First-principles data

- AlScO3 (space group P3m1), at 4.5 GPa: HSE06 calculated energy gap 5.51 eV
- monoclinic IrPt2PdSi4 (space group #6), -1.5% uniaxial strain along [010]: PBEsol calculated energy gap 0.00 eV
- rhombohedral barium metatitanate: HSE06 calculated energy gap 3.66 eV [experiment: BaTiO3 (tetragonal, P4mm): band gap = 3.3 eV]
- hexagonal Mn2TlP3 (space group #187), at 9 GPa: LDA calculated energy gap 0.00 eV
- InAlGa2O6 (space group R3), +3% uniaxial strain along [1-100]: PBE0@PBE calculated energy gap 4.50 eV
- tetragonal SnPb3O4 (space group #107): HSE06 calculated energy gap 1.38 eV
- O3-sodium cobalt oxide (space group #166): GW (G0W0 from PBE) calculated energy gap 1.93 eV
- hexagonal FeCoSn2 (space group #191), +1.2% biaxial strain in the (0001) plane: PBEsol calculated energy gap 0.00 eV
- rock salt lead monotelluride, +1.6% biaxial strain in the (111) plane: HSE06 calculated energy gap 0.80 eV [experiment: unstrained PbTe (cubic, Fm-3m): band gap = 0.31 eV (298 K)]
- trigonal In2AsSb (space group #156), -3% uniaxial strain along [0001]: HSE03 calculated energy gap 0.00 eV [experiment: InAs0.50Sb0.50 (alloy, zinc blende, F-43m): band gap = 0.11 eV (film, 5 K, magneto-infrared transmission)]
- monoclinic TaSbO5 (space group #6), -4.5% biaxial strain in the (001) plane: HSE06@PBE calculated energy gap 3.64 eV
- rutile zinc(II) fluoride, +1.6% uniaxial strain along [100]: optB88-vdW calculated energy gap 3.57 eV [experiment: unstrained ZnF2 (P42/mnm): band gap = 7.0 eV]
- As2OTe2 (space group P4/nmm), at 6 GPa: SCAN calculated energy gap 0.00 eV
- tetragonal In2GaAl3P6 (space group #115), -3% biaxial strain in the (110) plane: r²SCAN calculated energy gap 1.61 eV
- rhombohedral Sn2Si3Ge5 (space group #160), +4.5% shear strain between [010] and [001]: rVV10 calculated energy gap 0.00 eV
- monoclinic Ga3AlO6 (space group #8), +4.5% shear strain between [100] and [010]: HSE06@PBE calculated energy gap 4.12 eV [experiment: Al0.5Ga1.5O3 (alloy, monoclinic beta, C2/m): band gap = 5.15 eV (film, XPS energy loss onset)]
- HfO2 (space group Pca21), +1.5% biaxial strain in the (001) plane: r²SCAN calculated energy gap 4.86 eV [experiment: unstrained HfO2 (phase not stated): band gap = 5.68 eV]
- monoclinic PtPdSe4 (space group #14), +1% uniaxial strain along [001]: SCAN calculated energy gap 0.22 eV
- SnPb4SeTe4 (space group R3m): rev-vdW-DF2 calculated energy gap 0.51 eV
- In2O3 (space group Pbcn), -3.6% uniaxial strain along [001]: HSE06@PBE calculated energy gap 2.43 eV [experiment: unstrained In2O3 (cubic, Ia-3): band gap = 2.8 eV (direct)]
- orthorhombic BaBiO2Cl (space group #63), +1% biaxial strain in the (001) plane: HSEsol calculated energy gap 4.39 eV [experiment: unstrained BaBiO2Cl (Cmcm): band gap = 3.71 eV (powder, UV-vis diffuse reflectance)]
- fluorite titanium(IV) oxide: LDA calculated energy gap 1.04 eV [experiment: TiO2 (phase not stated): band gap = 3.2 eV (bulk)]
- MgRuSn4 (space group I4/mcm): PBEsol calculated energy gap 0.00 eV
- trigonal Ga3PAs2 (space group #156), +0.5% biaxial strain in the (0001) plane: GW (G0W0 from PBEsol) calculated energy gap 1.15 eV
- rhombohedral yttrium orthocobaltite (YCoO3) (space group #167): TPSS calculated energy gap 0.50 eV
- MgSeO4 (space group Cmcm): HSE06 calculated energy gap 5.18 eV
- monoclinic In4BrClI2 (space group #8), at 1.5 GPa: HSE06 calculated energy gap 1.07 eV
- molybdenum(IV) telluride (MoTe2), sheet, +0.8% biaxial strain in its plane: WC calculated energy gap 0.00 eV
- tungsten(IV) telluride (WTe2), sheet: HSE06@PBE calculated energy gap 1.69 eV
- orthorhombic K4ZnP2 (space group #20): HSE06@PBE calculated energy gap 1.82 eV
- rhombohedral Ge5SiN8 (space group #166), +2% biaxial strain in the (0001) plane: HSE06@PBE calculated energy gap 3.15 eV
- PbCa3O4 (space group C2/m): HSE06@PBE calculated energy gap 3.53 eV